Simulation summary

Within DFT (PBE), VO2 (space group I4/m) is found to have an average volume per atom of 12 A^3/atom. Experiment gives VO2 (P21/c) a volume of 9.84 Å³/atom (diffraction).
Rb2SrCaBr6 (space group P2_1/c) (in the Rb2SrPbBr6 lattice) was studied in r2SCANh, where its calculated E_gap equals 5.7 eV.
Within rigid-ion Morse (force field), fluorite TiO2 (space group Fm-3m) is found to have a second-order elastic constant C11 of 708.7 GPa, a second-order elastic constant C12 of -12.44 GPa and a second-order elastic constant C44 of -31.43 GPa.
Cd2MgS3 (space group P3m1) was studied in r2SCAN meta-GGA, where its hole effective mass (harmonic mean over directions) equals 0.453 m_e.
LiMg2Ge (space group Fm-3m) (in the LiAg2Ge lattice) was studied in DFT-LDA, where its density of states within about 0.2 eV of the Fermi energy equals 0.429 states/eV per atom and its Fermi-surface average of vF equals 7.692 10⁵ m/s.
Within HSEsol, Ga3AlAs3Sb (space group Pmm2) is found to have a calculated E_gap of 1.1 eV.
Within DFT (PBEsol), CsBiO3 (space group Pm-3m) is found to have a polycrystalline longitudinal sound velocity of 4.709 km s⁻¹, a polycrystalline transverse sound velocity of 2.871 km s⁻¹ and an elastic Debye temperature θD of 372.4 K.
α-LiFeO2-type LiInO2 (at 5 gigapascals) was studied in DFT (PBEsol), where its average volume per atom equals 10 A^3/atom.